Within r²SCAN, TiCuBi$_2$O$_6$ (P2$_1$/c) is found to have a volume of 12.3 Å³/atom.
Within r2SCAN+rVV10, Tl2PbNpS4 (P2/m) is found to have a volume of 27.2 Å³/atom.
RbGeSbS4 (P21/c) was studied in r2SCAN+rVV10, where its volume equals 27.4 Å³/atom.
FeMnBaF$_7$ (C2/c) was studied in r2SCAN+U, where its volume equals 13.5 Å³/atom. Measurements on it find a volume of 13.60 Å³/atom (295 K, diffraction).